PET-OMat-S+D3(BJ) (machine-learned potential) gives ZrS3 [P21/m] (-3% uniaxial strain along [010]) a lowest optical phonon at the zone centre (negative if imaginary) of 75.29 cm⁻¹.
BLYP predicts that BaSrLuAsO6 [F-43m] has a mean electron mass of 0.36 electron masses.
DFT-HSE06 predicts that InB2As3 [Imm2] (constrained to the GaB2As3 lattice) has a calculated smallest direct gap of 0.717 eV.
DFT-PBEsol predicts that InAl3N2As2 [P3m1] (applied [1-100]–[11-20] shear of +3.6%) has a density of states within about 0.2 eV of the Fermi level of 0.092 states/eV per atom, an energy relative to the unstrained cell of 2.550 meV/atom and a shear stress of 1.200 GPa.
DFT-PBEsol predicts that ZrNiZnAl [P-3m1] has a density of states within about 0.2 eV of the Fermi level of 0.471 states/eV per atom, a shear modulus (Hill average) of 66.95 GPa, a Young's modulus (Hill average) of 171.8 GPa, an elastic constant C11 of 232.3 GPa, an elastic constant C12 of 87.81 GPa and an elastic constant C13 of 81.16 GPa.
As measured, unstrained Ag (P63/mmc) has a volume of 18.04 Å³/atom (diffraction). DFT-PBEsol predicts that 4H-Ag [P63/mmc] (-1% biaxial strain in the (0001) plane) has a volume of 16.5 Å³ per atom.
DFT-r2SCAN gives Li3TaSe2Te2 [Cmm2] a volume of 33.5 Å³ per atom.
DFT-PBEsol predicts that W3TaRh2 [Fmm2] has a volume of 15.8 Å³ per atom.
In experiments on SrZrN2 (R-3m), a = 3.373, c = 17.676 Å (powder X-ray diffraction). DFT-HSE06 gives SrZrN2 [R-3m] a lattice constant a of 3.360 Å, a lattice constant c of 17.70 Å, a density of 5.955 g/cm³, a mean distance to the nearest neighbour of 2.359 Å and a mean distance from Sr to its 6 nearest neighbours of 2.627 Å.
DFT-PBEsol gives NaLi2H3I2ClBr3 [P1] an elastic Debye temperature of 119.9 K.
r2SCAN+SOC predicts that tetragonal zircon BiVO4 has a calculated band gap of 2.73 eV.
HSE06+D3 predicts that TeAsBr [P63mc] (on the lattice of TeAsCl) has a mean distance to the nearest neighbour of 2.774 Å and a mean distance from the Br site to its 3 nearest neighbours of 2.861 Å.
DFT-r2SCAN predicts that TaTiW6 [Cmmm] has an electron-phonon coupling constant λ of 0.233 and an electrons' mean free path at 300 K of 16.68 nm.
GFN1-xTB (tight binding) gives Ge3Si6C [Cm] (-1.5% uniaxial deformation along [001]) an energy relative to the unstrained cell of 2.133 meV/atom and a uniaxial stress, positive in tension of -2.208 GPa.
DFT-HSE06 gives MgMn2Zn4O7 [R3m] (constrained to the MgCd2Zn4O7 lattice) a net moment of 0.71 μB per atom.
r2SCAN+SOC predicts that ErCoSi [P4/nmm] has a net moment of 1.10 μB per atom.
r2SCAN+rVV10 gives HfPbGe2O8 [Pmmm] an energy of formation of -2.06 eV per atom.
DFT-PBEsol gives Ru2CoAl4 [R-3m] (+1% uniaxial deformation along [11-20]) a density of states within about 0.2 eV of the Fermi level of 0.509 states/eV per atom, an energy relative to the unstrained cell of 0.887 meV/atom and a uniaxial stress, positive in tension of 2.034 GPa.
EAM (force field) gives Ti2AgAl3 [R-3m] (remark: doubtful: it relaxed to a cell whose proportions differ from the given one's by over 8%) a shear modulus (Hill average) of 26.99 GPa, a Young's modulus (Hill average) of 72.96 GPa, an elastic constant C11 of 113.3 GPa, an elastic constant C12 of 65.48 GPa, an elastic constant C13 of 63.70 GPa and an elastic constant C33 of 126.6 GPa.
OFR2 predicts that HfTa3Ga4Sb4 [I4mm] has a calculated band gap of 0.00 eV.
PBEsol+SOC gives Rb2PdAgF6 [Fm-3m] a calculated band gap of 0.00 eV.
DFT-PBEsol gives BeZn3O4 [I-42m] (remark: without LO-TO splitting) a top optical phonon of 671 cm⁻¹.
PET-OMAD-S (machine-learned potential) predicts that Ca4PbTeSe4 [I4/m] has an energy of formation of -1.65 eV per atom.
SOGGA predicts that Ti3Zn2Ga [Cmmm] has a volume of 14.8 Å³ per atom.
Measurements on unstrained InP (cubic (-43m), F-43m) find a band gap of 1.35 eV. DFT-r2SCAN gives InP (ε_biax = -2.25% in the (110) plane, all other strains zero) a calculated band gap of 1.23 eV.
DFT-r2SCAN gives Ti4RhCu3 [P4mm] a volume of 14.4 Å³ per atom.
DD-r2SCANH predicts that NaIrSe2 [R-3m] has a calculated smallest direct gap of 1.669 eV.
DFT-r2SCAN predicts that Pd2AuIn4 [C2/m] has a volume of 21.6 Å³ per atom.
DFT-HSE06 predicts that ZrTiW4 [F-43m] has a calculated band gap of 0.00 eV.
DFT-r2SCAN gives PbCdSe2 [R-3m] (+1% uniaxial deformation along [0001]) a lattice constant a of 4.180 Å, a lattice constant c of 20.77 Å, a density of 7.570 g/cm³, a mean distance to the nearest neighbour of 2.923 Å, a shortest distance from Pb to its first shell of neighbours of 3.073 Å and a longest distance from Pb to its first shell of neighbours of 3.073 Å.
DFT-PBEsol predicts that double perovskite Ba2YSbO6 has an energy of formation of -2.77 eV per atom.
r2SCAN+SOC predicts that NbMoSi2 [Imm2] has an energy of formation of -0.24 eV per atom.